First-principles data

formula & symmetry & theory & volume [Å³ per atom] & expt. \\
\hline
Mg$_{3}$BeS$_{4}$ & P$\bar{4}$3m & hybrid DFT (HSE06) & 20.4 & - \\
RbMn$_{4}$As$_{3}$ & P4/mmm & DFT-PBE & 21.6 & - \\
Ba$_{3}$Y$_{2}$Fe$_{3}$O$_{12}$ & P1 & r2SCAN+U & 13.7 & - \\
Y$_{3}$GaGe & Pnma & DFT (r2SCAN) & 24.9 & - \\
Cs$_{2}$SiF$_{6}$ & P$\bar{3}$m1 & DFT (r2SCAN) & 17.4 & Cs2SiF6 (Fm-3m): volume = 19.52 Å³/atom (diffraction) \\
Cs$_{2}$PdBr$_{6}$ & P6$_{3}$mc & HSEsol & 33.1 & - \\
CaMnCu$_{3}$Ge$_{3}$ & P4/nmm & r2SCAN+rVV10 & 16.1 & - \\
Cr$_{2}$Co$_{4}$GeTe & P4/mmm & DFT-PBE & 12.8 & - \\
NbSe$_{2}$Cl$_{2}$ & P$\bar{1}$ & r2SCAN+rVV10 & 23.8 & volume = 23.68 Å³/atom (diffraction) \\
FeCoGa & P6$_{3}$/mmc & DFT-PBE & 12.2 & - \\
Rb$_{2}$SnI$_{6}$ & P2$_{1}$/c & r2SCAN+rVV10 & 41.8 & Rb2SnI6 (Fm-3m): volume = 43.36 Å³/atom (diffraction) \\
Bi3IrRh2Zr3 & Imm2 & r2SCAN+rVV10 & 21.8 & - \\
HoPt$_{4}$Au$_{2}$Hg & I4/mmm & vdW-DF3-opt2 & 17.3 & - \\
MgMn6Sn6 & P6/mmm & DFT (r2SCAN) & 19.5 & - \\
Na$_{2}$Ga$_{3}$H$_{11}$ & Pm & DFT (r2SCAN) & 13.8 & - \\
K$_{2}$ReI$_{6}$ & Fm$\bar{3}$m & DFT-PBE & 42.0 & K2ReI6 (Pc): volume = 38.75 Å³/atom (295 K, diffraction) \\
Rb$_{3}$CrS$_{4}$ & P$\bar{4}$2$_{1}$c & DFT (r2SCAN) & 31.3 & - \\
WMnNa2O6 & Fm-3m & DFT (r2SCAN) & 10.7 & - \\
La$_{3}$Mn$_{2}$Al$_{3}$O$_{12}$ & R3 & DFT (r2SCAN) & 10.7 & - \\
Cs$_{2}$KAs & P6$_{3}$/mmc & DFT-PBE & 46.2 & - \\
scheelite ZrGeO$_{4}$ & - & r2SCAN+rVV10 & 10.4 & volume = 10.41 Å³/atom (diffraction) \\
AgBiSn2Se4 & P2/m & HSEsol & 25.0 & - \\
tetragonal BaCN$_{2}$ & - & r2SCAN+rVV10 & 16.1 & - \\
AgMnSbBr$_{6}$ & P312 & r2SCAN+U+rVV10 & 29.1 & - \\
NaLa5S8 & I-4 & DFT (r2SCAN) & 24.0 & - \\
Fe$_{2}$NiBe$_{4}$Si$_{2}$ & Fddd & DFT (r2SCAN) & 9.3 & - \\
Na$_{2}$Si$_{3}$O$_{7}$ & Cmc2$_{1}$ & DFT (r2SCAN) & 13.8 & - \\
Cs$_{3}$CuF$_{5}$ & P4/mbm & DFT (r2SCAN) & 21.3 & - \\
delta-MoN & P6$_{3}$mc & DFT (r2SCAN) & 10.0 & volume = 10.01 Å³/atom (diffraction) \\
SrCrAs & P4/nmm & DFT (r2SCAN) & 23.6 & - \\
AgTmTe2 & P2/m & r2SCAN+rVV10 & 30.4 & - \\
U16O31 & I-43m & r2SCAN+U & 14.1 & - \\